Computed values

ZnScGaO4 (P4122)
functional: r2SCAN+rVV10
bulk modulus B$_{0}$: 183 GPa

MgIr$_{7}$ (#225)
functional: DFT (r2SCAN)
bulk modulus B$_{0}$: 323 GPa

CuBr$_{2}$ (cupric bromide) (#12)
functional: r2SCAN+rVV10
bulk modulus B$_{0}$: 21 GPa

ZrPd7 (P4/mmm)
functional: DFT (r2SCAN)
bulk modulus B$_{0}$: 183 GPa

ZnAlF5·2H2O (Imma)
functional: r2SCAN+D4
bulk modulus B$_{0}$: 77 GPa

Nb4GaC2 (P63/mmc)
functional: DFT (r2SCAN)
bulk modulus B$_{0}$: 209 GPa

wolframite indium orthotantalate
functional: r2SCAN+rVV10
bulk modulus B$_{0}$: 193 GPa
experimental value: bulk modulus = 179 GPa (powder, X-ray diffraction under pressure)

Fe2CoAl (Immm)
functional: DFT (r2SCAN)
bulk modulus B$_{0}$: 158 GPa

MgHgSn2P4 (I-4)
functional: r2SCAN+rVV10
bulk modulus B$_{0}$: 67 GPa

Ti$_{2}$GaAl (#123)
functional: DFT (r2SCAN)
bulk modulus B$_{0}$: 125 GPa

Fe$_{3}$CoAl$_{4}$ (#139)
functional: DFT (r2SCAN)
bulk modulus B$_{0}$: 133 GPa

Ba$_{2}$Cu$_{2}$ThSe$_{5}$ (#12)
functional: r2SCAN+rVV10
bulk modulus B$_{0}$: 50 GPa

Ag$_{2}$CdSiSeS$_{3}$ (#31)
functional: r2SCAN+rVV10
bulk modulus B$_{0}$: 63 GPa

B1 tantalum monocarbide
functional: DFT (r2SCAN)
bulk modulus B$_{0}$: 341 GPa
experimental value: bulk modulus = 330 GPa

elpasolite K$_{2}$NaInF$_{6}$
functional: DFT (r2SCAN)
bulk modulus B$_{0}$: 46 GPa

LaGeSe$_{3}$ (#14)
functional: r2SCAN+rVV10
bulk modulus B$_{0}$: 46 GPa